Calculated properties

| Formula | Space group | Theory | Formation energy [eV per atom] | measured |
|---|---|---|---|---|
| Rb2GeBr4 | I4/mmm, no. 139 | r2SCAN+rVV10 | -1.40 | - |
| C16H12CuN4O4 | C2/c, no. 15 | r2SCAN+rVV10 | -0.22 | - |
| CmAt3 | R-3, no. 148 | r2SCAN+rVV10 | -1.25 | - |
| AuLaSrSe3 | Cmcm, no. 63 | r2SCAN+rVV10 | -1.75 | - |
| HoTbCF2 | P3m1, no. 156 | r²SCAN | -2.73 | - |
| Ti8Si | I4/mmm, no. 139 | r²SCAN | -0.16 | - |
| AsOCl | C2 | r2SCAN+rVV10 | -1.13 | - |
| MgPtTe2 | Immm | r2SCAN+rVV10 | -0.60 | - |
| C12H18CdN10O10P2 | P-1 | r2SCAN+rVV10 | -0.58 | - |
| AuPdLa4 | P4/mcc, no. 124 | r²SCAN | -0.56 | - |
| FeZr2Hf | C2/m, no. 12 | r²SCAN | 0.00 | - |
| Pd3Ca4Sb8 | P-4m2, no. 115 | r2SCAN+rVV10 | -0.70 | - |
| Sc4SeBr6 | Pbam, no. 55 | r2SCAN+rVV10 | -1.79 | - |
| Mo2Rh3Pt3 | Pm | r²SCAN | -0.26 | - |
| Al5InSr3Ba2 | P-6m2, no. 187 | r²SCAN | -0.35 | - |
| K5As4 | C2/m | r2SCAN+rVV10 | -0.59 | formation enthalpy = -452.7 kJ/mol, or -0.5213 eV/atom (298 K) |
| Nb4Ta2Si3C3 | C2/c, no. 15 | r²SCAN | -0.60 | - |
| Li2MnCl4 | Imma | r2SCAN+U | -1.88 | - |
| Al2Au5Sr | Immm, no. 71 | r²SCAN | -0.51 | - |
| LaFeZr2N4 | Cmcm | r²SCAN | -1.49 | - |
| PtLa6O12 | R-3, no. 148 | r²SCAN | -3.02 | - |
| CuSrP2O7 | P2_1/c, no. 14 | r2SCAN+U | -2.54 | - |
| RuCs3Br7 | P4/mbm, no. 127 | r2SCAN+rVV10 | -1.32 | - |
| WCa3O6 | C2/m, no. 12 | r²SCAN | -3.02 | WCa3O6 (P21/c): formation enthalpy = -2930 kJ/mol, or -3.04 eV/atom (298 K, thermochemical tables) |